crystal; symmetry; system; theory; remark; total magnetic moment per atom [Bohr magnetons per atom]; lab value
trigonal Na2IrF6; P-31m; at 5 GPa; PBEsol; -; 0.11; -
PuAl; P4/mmm; -; PBEsol+D3(BJ)-ATM; -; 2.32; -
ZrMn3Pd12; P4/mmm; -; PBEsol; -; 0.83; -
hexagonal MoFe3; P6_3/mmc; -; PBEsol; -; 0.25; -
orthorhombic Cr5Fe; Cmmm; -; PBEsol; -; 0.29; -
tetragonal Ni8Zn; I4/mmm; -; r2SCAN; -; 0.51; -
rhombohedral Ni2CrTaO6; R3; -; r2SCAN; -; 0.30; -
monoclinic Fe2IrRh3Pt3; Cm; -; HSE06; not the ground state; 1.11; -
orthorhombic CaVO3; Pnma; at 2 GPa; PBEsol; -; 0.05; -
tetragonal Fe6Ga2N; P4/mmm; +0.8% biaxial strain in the (001) plane; PBEsol; -; 1.01; -
tetragonal Am2O2BrCl; P4mm; +3% biaxial strain in the (100) plane, other dimensions held; HSE06; -; 2.00; -
orthorhombic TiV3Mn4; Fmmm; -; PBEsol; -; 0.05; -
monoclinic Mn4As3; C2/m; -; r2SCAN; not the ground state; 2.21; -
cubic CoNi5O8; F-43m; -; PBEsol; doubtful; 0.07; -
tetragonal Fe5Pt3; I4/mmm; -; SCAN+rVV10; -; 2.04; -
tetragonal TiAlCo2; P4/mmm; -; LAK; doubtful; 0.25; TiAlCo2 (Fm-3m): saturation moment per atom = 0.177 μB (at 4.2 or 5 K)
UCu2P2O10; C2/m; -; HISS; -; 0.00; -
cubic Sr2FeNbO6; Fm-3m; -; PBEsol; -; 0.42; -
gamma′-TiCo3; -; +3% biaxial strain in the (110) plane; LDA+SOC; -; 0.52; -
alpha-O; C2/m; at 1.5 GPa; rVV10; -; 1.00; -
tetragonal Ir7Co; I4/mmm; -; PBEsol; -; 0.00; -
tetragonal Co3Al2; P4/mmm; +1% biaxial strain in the (001) plane; LDA; -; 0.37; -
tetragonal UBiTe; P4/nmm; +1% biaxial strain in the (001) plane; r2SCAN; -; 0.94; unstrained UBiTe (P4/nmm): saturation moment per atom = 0.7333 μB (single crystal, along c, 2 K, VSM magnetisation against field)
tetragonal LaMnSiN; P4/nmm; spins ferromagnetic; PBEsol; -; 0.32; -
tetragonal InTiTe2; P4/mmm; -; HSE06; -; 0.48; -
cubic Co13Sn3; Pm-3m; -; PBEsol; -; 1.14; -
trigonal SrFeCr2O8; P-3m1; +2% uniaxial strain along [11-20], other dimensions held; PBEsol; -; 0.33; -
CuV2O6; P-1; +1% uniaxial strain along [001]; HSE06; -; 0.11; -
tetragonal VCr2CoRh4; I4/mmm; at 1.5 GPa; r2SCAN; doubtful; 0.17; -
PbVO3; P21/m; -; PBEsol+SOC; -; 0.20; -
orthorhombic MnB4; Immm; spins up-up-down; BEEF-vdW; -; 0.04; -
tetragonal Fe3Pd5; P4/mmm; -; PBEsol; -; 1.33; -